{"formula": "rhombohedral CaLi₃N₃V", "sg": "#148", "xc": "r²SCAN", "V/N [Å³ per atom]": 11}
{"formula": "monoclinic In₂LaSe₄Y", "sg": "#10", "xc": "r²SCAN+rVV10", "V/N [Å³ per atom]": 30}
{"formula": "Mn2Se2S", "sg": "R-3m", "xc": "r²SCAN+rVV10", "V/N [Å³ per atom]": 20}
{"formula": "tetragonal CuGe₂LaNi", "sg": "#129", "xc": "r²SCAN", "V/N [Å³ per atom]": 18}
{"formula": "rhombohedral Al₃F₁₂RbTl₂", "sg": "#166", "xc": "r²SCAN", "V/N [Å³ per atom]": 15}
{"formula": "monoclinic CuMgRh₆", "sg": "#12", "xc": "r²SCAN", "V/N [Å³ per atom]": 14}
{"formula": "CdMnIn4Se8", "sg": "P-4", "xc": "r²SCAN+rVV10", "V/N [Å³ per atom]": 28}
{"formula": "tetragonal Ga₃Ir₄NiY₂", "sg": "#115", "xc": "r²SCAN", "V/N [Å³ per atom]": 17}
{"formula": "Pu6VO12", "sg": "P-1", "xc": "r²SCAN+U", "V/N [Å³ per atom]": 14}
{"formula": "HfZr4TiSi4", "sg": "P4/m", "xc": "r²SCAN", "V/N [Å³ per atom]": 18}
{"formula": "orthorhombic MgPdSn", "sg": "#62", "xc": "r²SCAN", "V/N [Å³ per atom]": 20}
{"formula": "NiPdBi2", "sg": "P-3m1", "xc": "r²SCAN", "V/N [Å³ per atom]": 21}
{"formula": "orthorhombic Sc₂Sn₃Zn₃", "sg": "#47", "xc": "r²SCAN", "V/N [Å³ per atom]": 20}
{"formula": "orthorhombic copper(II) fluoride (CuF₂)", "sg": "#65", "xc": "r²SCAN", "V/N [Å³ per atom]": 12, "experiment": "CuF2 (P21/c): volume 11.57 Å³/atom (diffraction)"}
{"formula": "monoclinic Ce₂NpSe₆Tl₃", "sg": "#12", "xc": "r²SCAN+rVV10", "V/N [Å³ per atom]": 31}
{"formula": "monoclinic Cl₆GdIr", "sg": "#5", "xc": "r²SCAN+rVV10", "V/N [Å³ per atom]": 25}